First-principles data

r²SCAN run on In3GaSe3 [Pnnm] finished: atomic volume = 27.3 Å³/atom
r²SCAN run on monoclinic trilead diarsenate (Pb3(AsO4)2) [P21/c, No. 14] finished: atomic volume = 15.4 Å³/atom [experiment: volume 15.04 Å³/atom (diffraction)]
HSE06 run on monoclinic MgPtO2 [C2/m, No. 12] finished: atomic volume = 11.0 Å³/atom
r2SCAN+rVV10 run on tetragonal samarium oxybromide (SmOBr) [P4/nmm, No. 129] finished: atomic volume = 20.5 Å³/atom [experiment: volume 20.50 Å³/atom (diffraction)]
r2SCAN+D4 run on triclinic C10H8B2F2 [P-1, No. 2] finished: atomic volume = 10.0 Å³/atom
r2SCAN+U run on orthorhombic rhodium vanadate (RhVO4) [Imma, No. 74] finished: atomic volume = 10.4 Å³/atom
PBEsol run on tetragonal tin monophosphide (SnP) [I4mm, No. 107] finished: atomic volume = 21.7 Å³/atom
PBEsol run on rhombohedral Sc7As4Te3 [R-3m, No. 166] finished: atomic volume = 21.7 Å³/atom